revPBE gives 3C-gallium(III) phosphide (remark: without LO-TO splitting) a top zone-centre optical mode of 339 cm-1. Measurements on it find a highest zone-centre phonon of 364.2 cm⁻¹ (far-infrared ellipsometry).
PBE+D3 gives spinel nickel chromite [Fd-3m, cubic] (remark: D3 may have made this false) a magnetic moment of 0.14 μB/atom. When it is measured, the saturation moment per atom is 0.043 μB (spinel).
r²SCAN+D4 predicts that rock-salt rubidium bromide [Fm-3m, cubic] has a volume of 41.0 A^3/atom. As measured, it has a volume of 40.65 Å³/atom (diffraction).
vdW-DF2 gives spinel CuRh2S4 [Fd-3m] a longitudinal sound speed of 5.02 km/s, a shear wave velocity of 2.47 km/s and a Debye characteristic temperature of 310 K.
r²SCAN+D4 predicts that K3SmAs2S8 [C2/c] has a volume of 27.4 A^3/atom. Experiment gives K3SmAs2S8 (C2/c) a volume of 27.49 Å³/atom (220 K, diffraction).
HSEsol predicts that cesium bismuth bromide perovskite has a computed smallest valence-to-conduction band separation at the same k-point of 3.13 eV. Measurements on Cs3Bi2Br9 (P-3m1) find an optical gap of 2.84 eV (spectroscopic ellipsometry).
HSE06+D3 predicts that spodumene (LiAlSi$_2$O$_6$) has an elastic stiffness coefficient c$_{33}$ of 291 GPa, an elastic stiffness coefficient c$_{44}$ of 105 GPa and an elastic stiffness coefficient c$_{66}$ of 88.7 GPa.
r²SCAN+D4 gives CuSe$_3$Br [Pmna, orthorhombic] an isotropic modulus of rigidity of 12.4 GPa, a polycrystalline Young's modulus E of 31.7 GPa, a Poisson's ratio (polycrystalline average) of 0.276, an elastic stiffness coefficient c$_{11}$ of 78.9 GPa, an elastic stiffness coefficient c$_{12}$ of 12.9 GPa and an elastic stiffness coefficient c$_{13}$ of 23.4 GPa.
DFT (PBEsol) predicts that hexagonal phosphorus(V) oxide [R3c, rhombohedral] has a volume of 18.1 A^3/atom. In the lab, P4O10 (R3c) shows a volume of 14.59 Å³/atom (diffraction).
DFT (PBEsol) gives CaCu5-type lanthanum pentanickel [P6/mmm, hexagonal] an a-axis lattice constant of 4.916 angstrom and a c-axis lattice parameter of 3.920 angstrom. Experiment gives it a = 5.016, c = 3.982 Å (powder, Debye-Scherrer X-ray diffraction).
r²SCAN+rVV10, corrected for spin-orbit coupling predicts that thallium vanadium sulfide (Tl$_3$VS$_4$) [I-43m, cubic] has a computed smallest valence-to-conduction band separation at the same k-point of 2.09 eV. In experiments on Tl3VS4 (I-43m), the band gap is 1.8 eV.
B3LYP predicts that Nd2Zr2O7 [Fd-3m] (remark: 4f levels left out) has a computed smallest valence-to-conduction band separation at the same k-point of 5.60 eV.
optB86b-vdW gives alpha-Zr [P63/mmc] a longitudinal sound speed of 4.63 km/s, a shear wave velocity of 2.23 km/s and a Debye characteristic temperature of 262 K. In the lab, it shows a longitudinal speed of sound of 4650 m/s (hexagonal, 298 K), a transverse speed of sound of 2.3 km/s and a Debye temperature of 291 K (calorimetric, low-temperature limit).
DD-RSH-CAM with spin-orbit coupling gives orthorhombic barium bromide [Pnma, orthorhombic] (r2SCAN+rVV10 optimized structure) a computed band gap of 6.48 eV.
r²SCAN0 predicts that wurtzite zinc(II) sulfide [P6$_3$mc, hexagonal] has a computed smallest valence-to-conduction band separation at the same k-point of 4.45 eV. In experiments on it, the band gap is 3.91 eV (2H, 2 K, gap at Gamma).
DFT (PBE) predicts that CsErZnTe$_3$ [Cmcm, orthorhombic] has an enthalpy of formation of -1.10 eV per atom.
optB86b-vdW predicts that hcp terbium metal [P6$_3$/mmc, hexagonal] has an elastic stiffness coefficient c$_{33}$ of 86.5 GPa, an elastic stiffness coefficient c$_{44}$ of 21.9 GPa and an elastic stiffness coefficient c$_{66}$ of 25.2 GPa. Measurements on it find a C33 of 74.4 GPa (single crystal) and a C44 of 21.75 GPa (α, close-packed hexagonal, single crystal, 300 K).
hybrid DFT (HSE06) gives erbium orthoferrite (ErFeO$_3$) [Pnma, orthorhombic] (remark: in its own antiferromagnetic order; 4f moments left out) a magnetic moment of 0.00 μB/atom.
hybrid DFT (HSE06) gives platinum diarsenide (PtAs$_2$) [Pa-3, cubic] a volume of 17.8 A^3/atom. In the lab, it shows a volume of 17.70 Å³/atom (diffraction).
RPA predicts that AlCl3 [C2/m] (structure relaxed with r2SCAN+rVV10) has a cohesion energy of 3.51 eV per atom. When AlCl3 (C2/m) is measured, the cohesive energy is 1395.6 kJ/mol (298 K, standard enthalpy of atomisation).
B3LYP gives lanthanum zirconate pyrochlore an enthalpy of formation of -3.85 eV per atom. Experiment gives it a formation enthalpy of -4102 kJ/mol (powder, 298 K, high-temperature oxide melt drop solution calorimetry).
revPBE gives ilmenite-type manganese(II) titanate an a-axis lattice constant of 5.175 angstrom and a c-axis lattice parameter of 14.468 angstrom. When it is measured, a = 5.138 Å (ilmenite, 298 K).
B3LYP predicts that erbium aluminum garnet (ErAG) has a volume of 10.8 A^3/atom. In the lab, Er3Al5O12 (Ia-3d) shows a volume of 10.78 Å³/atom (293 K, diffraction).
DFT (r2SCAN) predicts that LiCrGe$_2$O$_6$ [P2$_1$/c, monoclinic] has a B$_0$ of 107 GPa.
hybrid DFT (HSE06) predicts that CaCuP$_2$O$_7$ [P2$_1$/c, monoclinic] has a computed smallest valence-to-conduction band separation at the same k-point of 4.26 eV.
DFT-LDA gives L21 Co$_2$FeSi an enthalpy of formation of -0.34 eV per atom. In the lab, Co2FeSi (Fm-3m) shows a formation enthalpy of -154 kJ/mol (powder, 298 K, high-temperature direct synthesis calorimetry).
G0W0 from r²SCAN predicts that clausthalite (lead(II) selenide) (r2SCAN+rVV10 optimized structure) has a computed band gap of 0.87 eV. Experimentally, PbSe (Fm-3m) has a band gap of 0.26 eV (295 K, optical absorption edge).
rVV10 predicts that L21 Fe$_2$VSn (remark: in its own antiferromagnetic order) has a magnetic moment of 0.00 μB/atom.
DFT (r2SCAN) predicts that Eu$_3$Fe$_5$O$_{12}$ garnet has a computed smallest valence-to-conduction band separation at the same k-point of 0.31 eV.
optB86b-vdW predicts that NaB15 [Imma] has a computed band gap of 0.00 eV.
DFT-LDA gives Cr2N [P-31m] a Cr spin moment of 0.00 μ_B.
DFT (PBE) gives barium pentatitanate (BaTi$_5$O$_{11}$) [P2$_1$/c, monoclinic] a static dielectric constant κ of 68.0. When it is measured, the static permittivity is 42 (monoclinic, ceramic, microwave frequency).